First-principles data

We ran PBEsol on F6 In2 Pd1 (space group Fm-3m) and found that its Poisson's ratio (Voigt–Reuss–Hill average) is 0.392, its longitudinal sound velocity v_l (polycrystalline) is 2.396 km/s, its polycrystalline transverse sound velocity is 1.010 km/s and its Debye temperature from elastic constants is 132.1 K.
We ran r2SCAN on V5Mo (space group P-3m1) and found that its lowest zone-centre optic mode frequency (negative when imaginary) is 183.7 1/cm.
When Rh1 V1 (space group P2/m) is calculated with vdW-DF3-opt2, the cell volume per atom is 13.4 Å³ per atom. In experiments on Rh1 V1 (P4/mmm), the volume is 13.58 Å³/atom (diffraction).
We ran PBEsol on La1 Pd3 Si1 (space group P4mm) (remark: without LO-TO splitting) and found that its top zone-centre optical mode is 381 1/cm.
When Al1 C1 N1 Si1 (space group P3m1) is calculated with GLLB-SC, the theoretical minimum direct energy gap is 6.136 eV.
We ran r2SCAN+rVV10 on Cu2 Ni1 W1 (space group P4/mmm) and found that its cell volume per atom is 12.4 Å³ per atom.
We ran HSE06+BSE on Ba1 Mg1 O2 (space group P3121) and found that its refractive index at 589 nm including excitonic effects is 1.932.
When titanium ditelluride (space group R-3m) is calculated with rVV10 (remark: without LO-TO splitting), the top zone-centre optical mode is 246 1/cm.
We ran HSE06 on As2 B3 In2 Sb3 (space group Imm2) and found that its E_form is 0.28 eV atom⁻¹.
When Pb4 S1 Te3 (space group R3m) is calculated with PBEsol, the cell volume per atom is 40.6 Å³ per atom.
When C1 Pb5 Si1 Sn1 (space group I-4) is calculated with r2SCAN, the E_form is 0.59 eV atom⁻¹.
We ran PET-OMat-S (machine-learned potential) on As3 Ga1 Ni4 (space group P-6m2) and found that its C44 is 66.62 GPa, its Poisson's ratio (Voigt–Reuss–Hill average) is 0.362, its longitudinal sound velocity v_l (polycrystalline) is 4.967 km/s, its polycrystalline transverse sound velocity is 2.309 km/s and its Debye temperature from elastic constants is 319.1 K.
We ran PBEsol on Li4CuSi (space group P4/mmm) and found that its E_form is 0.19 eV atom⁻¹.
When As1 Ga1 In1 N1 (space group R3m) (-3% biaxial strain parallel to (0001)) is calculated with r2SCAN, the lowest zone-centre optic mode frequency (negative when imaginary) is 32.00 1/cm.
We ran r2SCAN+D3(BJ) on sulfur mononitride (space group P21/c) (P = 3 GPa) (remark: without LO-TO splitting) and found that its top zone-centre optical mode is 969 1/cm.
We ran PBEsol on Ca1 F1 H1 O1 (space group R3m) (+0.8% biaxial strain parallel to (0001)) (remark: without LO-TO splitting) and found that its top zone-centre optical mode is 3442 1/cm.